Computed values

With DFT (PBE), we obtain for Sc₂TiBiO₆ in R3, No. 146 a total magnetic moment per atom of 0.10 μB per atom.
With rSCAN, we obtain for K₂SnF₆ (dipotassium hexafluorostannate) in P-3m1, No. 164 a calculated E_g of 6.32 eV.
With DFT (LDA), we obtain for ZnTiIr2 in Fm-3m an atomic volume of 13.6 Å^3/atom.
Calculations on CsMgFeF6 in Imma with DFT (r2SCAN) yield a total magnetic moment per atom of 0.00 μB per atom.
With PBE+D3(BJ), we obtain for VWMo2S8 in P-6m2 an atomic volume of 17.1 Å^3/atom.
Calculations on AlGaB₂As₄ in P-42m, No. 111 with PBE0@PBE yield a calculated direct band gap of 1.970 eV.
When Sc2O3 (Ia-3) is measured, the band gap is 6.0 eV (approximate). Calculations on B-type Sc2O3 in C2/m with DFT (r2SCAN) yield a calculated E_g of 4.09 eV.
Calculations on Ca4PdO6 in R-3c (-3.6% biaxial strain in the (0001) plane) with LAK yield a calculated E_g of 2.22 eV.
With DFT (PBE), we obtain for Sc₄InN₅ in Immm, No. 71 (+0.8% (010) biaxial strain) an atomic volume of 12.0 Å^3/atom.
With DFT (PBE), we obtain for Cd₂SeTe in P3m1, No. 156 ((0001)-plane biaxial strain: +2.25%, cell clamped out of plane) an average distance from each atom to its closest neighbor of 2.761 Å, a minimum distance from Cd to its nearest neighbors of 2.706 Å and a longest Cd–X distance (X = first-shell neighbor) of 2.888 Å.
Calculations on Pt2Ge3 in Pnma (+0.8% uniaxial strain along [001]) with DFT (r2SCAN) yield a density of states N(E) averaged over approximately E_F ± 0.4 eV of 0.258 states/eV per atom, a ΔE vs. the undeformed cell of 0.595 meV atom⁻¹ and a uniaxial stress (tension positive) of 1.441 GPa.
Calculations on In₄PAs₂Sb in Amm2, No. 38 with DFT (PBE) yield an a-axis lattice constant of 4.415 Å, a b-axis lattice constant of 8.846 Å, a unit-cell parameter c of 12.49 Å, a volumetric mass density of 5.188 g cm⁻³ and an average distance from each atom to its closest neighbor of 2.657 Å.
With r²SCAN+rVV10, we obtain for InBN₂ in P3m1, No. 156 a volumetric mass density of 4.923 g cm⁻³, an average distance from each atom to its closest neighbor of 1.885 Å, an a-axis lattice constant of 2.694 Å, a unit-cell parameter c of 8.245 Å and an average In-site bond length (3 nearest neighbors) of 2.215 Å.
With RPBE, we obtain for FeCoPtNi in Pmmm (+1.5% uniaxial strain along [010], other dimensions held) (remark: doubtful) a mean carrier speed at the Fermi energy of 3.811 10⁵ m/s.
With rSCAN, we obtain for Cu₂GePBi in P4mm, No. 99 a density of states N(E) averaged over approximately E_F ± 0.2 eV of 0.316 states/eV per atom.
With DFT (PBEsol), we obtain for CaCdS₂O₈ in Amm2, No. 38 a calculated E_g of 3.49 eV.
As measured, unstrained KZnF3 (Pm-3m) has a volume of 13.29 Å³/atom (diffraction). With DFT (r2SCAN), we obtain for cubic perovskite potassium zinc trifluoride in Pm-3m, No. 221 (-2.4% axial strain in the [001] direction) an atomic volume of 13.1 Å^3/atom.
Calculations on Ga₄Sb₃As in P-43m, No. 215 with DFT (PBEsol) yield a ΔE_f of -0.15 eV per atom.
Calculations on BeZn₃Se₄ in P3m1, No. 156 with DFT (PBEsol) yield a lowest Γ-point phonon frequency excluding acoustic modes (imaginary reported as negative) of 40.93 1/cm, a one-third of the trace of the high-frequency dielectric tensor of 6.883 and a n_∞ (orientational average) of 2.624.
With r²SCAN+D3(BJ)-ATM, we obtain for Ca4GeN4 in P21/c (-3% biaxial strain in the (010) plane) a calculated direct band gap of 1.890 eV.
With DFT (PBE), we obtain for a two-dimensional crystal of Sb₂Se₂Te (biaxially strained in plane by +1.5%) (remark: without LO-TO splitting) a highest Γ-point phonon frequency of 182 1/cm.
Calculations on MoReTe₄ in P-6m2, No. 187 (2 GPa) with DFT (PBE) yield a density of states N(E) averaged over approximately E_F ± 0.2 eV of 0.651 states/eV per atom.
Measurements on unstrained CaAl2 (Fd-3m) find a volume of 21.49 Å³/atom (diffraction). With DFT (LDA), we obtain for cubic Laves phase CaAl₂ (+2% (001) biaxial strain) an atomic volume of 20.7 Å^3/atom.
Calculations on TiSnPt2S8 in C2/m with DFT (PBE) yield an a-axis lattice constant of 11.87 Å, a b-axis lattice constant of 7.211 Å, a unit-cell parameter c of 7.235 Å, a volumetric mass density of 5.210 g cm⁻³, an average distance from each atom to its closest neighbor of 2.428 Å and a lattice angle β of the conventional cell of 123.2 °.
When unstrained TiZrO4 (alloy, Pbcn) is measured, the band gap is 3.65 eV (diffuse reflectance at room temperature). Calculations on TiZrO₄ in Pmmn, No. 59 (lattice parameters set to HfZrO₄ values) with DFT (PBE) yield a calculated E_g of 1.92 eV.
With AM05, we obtain for beta-lithium aluminide in Fd-3m, No. 227 a density of states N(E) averaged over approximately E_F ± 0.2 eV of 0.202 states/eV per atom, a mean carrier speed at the Fermi energy of 5.517 10⁵ m/s, a G_VRH of 39.03 GPa, a VRH Young's modulus of 94.41 GPa, an elastic constant C11 of 80.58 GPa and an elastic constant C12 of 40.94 GPa.
Calculations on ZnSnO3 in C2/m with DFT (PBEsol) (remark: doubtful) yield a hole conductivity effective mass (directional harmonic mean) of 2.945 m_0.
Calculations on AuCu3-type lanthanum tristannide with RPBE (remark: doubtful) yield a density of states N(E) averaged over approximately E_F ± 0.2 eV of 0.630 states/eV per atom and a mean carrier speed at the Fermi energy of 5.839 10⁵ m/s.
Experiment gives unstrained BN (phase not stated) a band gap of 6.4 eV (300 K, indirect). Calculations on w-boron nitride in P6₃mc, No. 186 ((0001)-plane biaxial strain: +3%, cell clamped out of plane) with GW (G0W0 from PBE) yield a calculated E_g of 6.92 eV.
Calculations on InGaAlAs₃ in Imm2, No. 44 with DFT (PBE) yield a longest In–X distance (X = first-shell neighbor) of 2.646 Å.
With DFT (LDA), we obtain for zinc-blende germanium carbide in F-43m, No. 216 a calculated direct band gap of 3.408 eV.
With DFT (PBE), we obtain for Sr₂MoWO₈ in I-4, No. 82 (remark: doubtful) a CBM effective mass of 3.56 m_0.